CoSi2 in P6/mmm was studied in DFT-r2SCAN (remark: doubtful: it includes the strain energy of another functional's geometry), where its E_f equals 0.47 eV per atom. In the lab, CoSi2 (Fm-3m) shows a formation enthalpy of -99 kJ/mol (298 K). orthorhombic Ti2HfVSi8 in C222, orthorhombic was studied in DFT-r2SCAN, where its E_f equals -0.47 eV per atom. Within DFT-r2SCAN, rhombohedral Ca2Hg3Si in R-3m, rhombohedral (remark: doubtful: it includes the strain energy of another functional's geometry) is found to have an E_f of -0.24 eV per atom. rhombohedral NiFe in R-3m, rhombohedral was studied in AM05 (remark: doubtful: it includes the strain energy of another functional's geometry), where its E_f equals 0.02 eV per atom. Within MACE-MPA-0 (machine-learned potential), orthorhombic ordered W0.75Mo0.25C in Amm2, orthorhombic is found to have an E_f of -0.11 eV per atom. cubic tin monoxide (SnO) in F-43m, cubic was studied in rev-vdW-DF2, where its E_f equals -0.97 eV per atom. In experiments on SnO (romarchite, P4/nmm), the formation enthalpy is -285.8 kJ/mol. Within DFT (LDA), tetragonal ordered Hf0.8Ti0.2N in I4/mmm, tetragonal is found to have an E_f of -2.17 eV per atom. Ru2GeSi in Pmn21 was studied in MACE-MPA-0 (machine-learned potential), where its E_f equals -0.44 eV per atom. Within DFT-PBE, TiTaSi2 in Pmm2 is found to have an E_f of -0.38 eV per atom. Within DFT-r2SCAN, rhombohedral ordered Mg0.5Zn0.5SnO3 in R3, rhombohedral is found to have an E_f of -2.02 eV per atom. HfVN2 in P4/mmm was studied in PET-OMat-S (machine-learned potential) (remark: not the ground state), where its E_f equals -1.38 eV per atom. trigonal Bi2SbS3 in P3m1, trigonal was studied in PBE+rVV10L, where its E_f equals -0.31 eV per atom. VO2 in Pnma was studied in DFT-PBE, where its E_f equals -2.40 eV per atom. In the lab, VO2 (P21/c) shows a formation enthalpy of -713.8 kJ/mol (298 K, Kubaschewski thermochemical tables). Within DFT (LDA), tetragonal Ba2PbP2 in P-4m2, tetragonal is found to have an E_f of -0.62 eV per atom. monoclinic Na3Bi2 in C2/c, monoclinic was studied in DFT-PBEsol, where its E_f equals -0.31 eV per atom. Within DFT-PBE, A15 trivanadium silicide in Pm-3n, cubic (remark: doubtful: it includes the strain energy of another functional's geometry) is found to have an E_f of -0.46 eV per atom. Measurements on it find a formation enthalpy of -36 kcal/mol (298 K). trigonal NbZrTaO6 in P3m1, trigonal was studied in MACE-MPA-0 (machine-learned potential), where its E_f equals -2.82 eV per atom. hexagonal ScInO3 in P63/mmc, hexagonal was studied in DFT-r2SCAN, where its E_f equals -2.77 eV per atom. Within MACE-MPA-0 (machine-learned potential), Ag2As2S3Te3 in Cm is found to have an E_f of 0.02 eV per atom. Within MS2, rhombohedral HfAlC2 in R-3m, rhombohedral (remark: doubtful: it includes the strain energy of another functional's geometry) is found to have an E_f of -0.12 eV per atom. AgInS2 in R-3m was studied in PET-OMat-S (machine-learned potential), where its E_f equals -0.36 eV per atom. monoclinic YScInN3 in Pm, monoclinic was studied in DFT-PBEsol (remark: doubtful: it includes the strain energy of another functional's geometry), where its E_f equals -1.20 eV per atom. cubic niobium phosphide (NbP) in F-43m, cubic was studied in DFT-r2SCAN, where its E_f equals -0.17 eV per atom. Within DFT-PBE, Sc4Ir7Co in C2/m (remark: doubtful: it includes the strain energy of another functional's geometry) is found to have an E_f of -0.71 eV per atom.